Calculated properties

DFT (r2SCAN) predicts that La₃Sb₅O₁₂ [I4̄3m] (remark: without LO-TO splitting) has a highest zone-center phonon frequency of 677 cm⁻¹.
r2SCAN+U predicts that K₅Ti₃F₁₄ [P4/mnc] (remark: without LO-TO splitting) has a highest zone-center phonon frequency of 590 cm⁻¹.
r2SCAN+rVV10 gives Sb₂TeSe₂ [R3̄m] (remark: without LO-TO splitting) a highest zone-center phonon frequency of 195 cm⁻¹.
When CuCo2O4 (alloy, Fd-3m) is measured, the highest zone-centre phonon is 681 cm⁻¹ (Raman at room temperature). r2SCAN+U predicts that inverse spinel copper cobaltite [Imma] (remark: without LO-TO splitting) has a highest zone-center phonon frequency of 665 cm⁻¹.
Measurements on CoTiO3 (R-3) find a highest zone-centre phonon of 693 cm⁻¹ (ilmenite, single crystal, 300 K, polarized Raman scattering). r2SCAN+U gives cobalt titanate (CoTiO₃) [R3̄] (remark: without LO-TO splitting) a highest zone-center phonon frequency of 694 cm⁻¹.
r2SCAN+rVV10 gives Ag₂In₂SiSe₆ [Cc] (remark: without LO-TO splitting) a highest zone-center phonon frequency of 458 cm⁻¹.
r2SCAN+U gives AlVO₃ [P1̄] (remark: without LO-TO splitting) a highest zone-center phonon frequency of 739 cm⁻¹.
When SrTiO3 (cubic perovskite, Pm-3m) is measured, the highest zone-centre phonon is 546 cm⁻¹ (earlier experimental reports). DFT (r2SCAN) gives strontium titanate (SrTiO₃) [P4mm] (remark: has imaginary modes; without LO-TO splitting) a highest zone-center phonon frequency of 549 cm⁻¹.
r2SCAN+rVV10 gives Sr₁₉In₈N₇ [Fm3̄m] (remark: has imaginary modes; without LO-TO splitting) a highest zone-center phonon frequency of 461 cm⁻¹.
DFT (r2SCAN) gives ZnIrF6 [P-31c] (remark: without LO-TO splitting) a highest zone-center phonon frequency of 648 cm⁻¹.
DFT (r2SCAN) gives RbVO₂(IO₃)₂ [P1̄] (remark: without LO-TO splitting) a highest zone-center phonon frequency of 963 cm⁻¹.
r2SCAN+rVV10 predicts that RbDy₂CuSe₄ [Cmcm] (remark: without LO-TO splitting) has a highest zone-center phonon frequency of 212 cm⁻¹.
r2SCAN+rVV10 predicts that Ba₃SnTeS₄ [Cmcm] (remark: without LO-TO splitting) has a highest zone-center phonon frequency of 400 cm⁻¹.
r2SCAN+U predicts that Ni₂PdF₆ [P4₂/mnm] (remark: without LO-TO splitting) has a highest zone-center phonon frequency of 521 cm⁻¹.
DFT (r2SCAN) predicts that CaY₂O₄ [Pnma] (remark: without LO-TO splitting) has a highest zone-center phonon frequency of 650 cm⁻¹.
DFT (r2SCAN) gives Ca₃GeO₄Cl₂ [Pnma] (remark: without LO-TO splitting) a highest zone-center phonon frequency of 781 cm⁻¹.